Simulation summary

According to DFT-r2SCAN, orthorhombic Ti2TaGe3 (Cmmm) has a volume of 16.2 Å³ per atom. Measurements on IrSn (P63/mmc) at ambient pressure find a volume of 19.05 Å³/atom (diffraction). According to DFT-PBEsol, NiAs-type IrSn (at 3 GPa) has a volume of 18.8 Å³ per atom. According to PET-MAD-S 1.6+D3(BJ) (machine-learned potential), triclinic C14H4I6N4 (P-1) has a volume of 18.6 Å³ per atom. At the AM05 level, rhombohedral Na3Ag3As2 (R-3m) shows a volume of 23.1 Å³ per atom. At the DFT-PBEsol level, tetragonal Nb5MoCo4 (P4/mmm) (-1% biaxial strain parallel to (001)) shows a volume of 14.1 Å³ per atom. According to GFN1-xTB (tight binding), cubic Rh7Ag (Fm-3m) has a volume of 14.8 Å³ per atom. At the HISS level, rhombohedral Cd3Hg2STe4 (R3m) shows a volume of 32.7 Å³ per atom. At the vdW-DF3-opt1 level, tetragonal Sc2Pd3ZnSi4 (P-4m2) shows a volume of 15.9 Å³ per atom.